orthorhombic Hf4CN2 (space group Cmme, #67), -0.8% (001) biaxial strain / DFT-PBEsol / V/N: 13.1 Å^3/atom
trigonal CrMoN2 (space group P-3m1, #164), -1% (10-10) biaxial strain / DFT-PBE (remark: doubtful) / V/N: 9.0 Å^3/atom
zinc-blende mercury selenide / DFT-PBEsol / V/N: 29.0 Å^3/atom [measured: volume 28.07 Å³/atom (diffraction)]
orthorhombic WTiO4 (space group Cmmm, #65), uniaxial strain ε = +3% along [001] / DFT-PBEsol / V/N: 10.9 Å^3/atom
rock-salt nickel oxide, -1% (110) biaxial strain / rigid-ion Morse (force field) / V/N: 9.1 Å^3/atom [measured: unstrained NiO (Fm-3m): volume 9.11 Å³/atom (diffraction)]
trigonal CdZn2Te3 (space group P3m1, #156), uniaxial strain ε = -1% along [1-100] / bond-order (force field) / V/N: 29.4 Å^3/atom
merenskyite (palladium ditelluride), uniaxial strain ε = -1% along [1-100] / MACE-MPA-0 (machine-learned potential) / V/N: 25.3 Å^3/atom [measured: unstrained PdTe2 (P-3m1): volume 23.90 Å³/atom (113 K, diffraction)]
trigonal tellurium (space group P3_121, #152) / DFT-r2SCAN / V/N: 35.9 Å^3/atom [measured: volume 33.77 Å³/atom (diffraction)]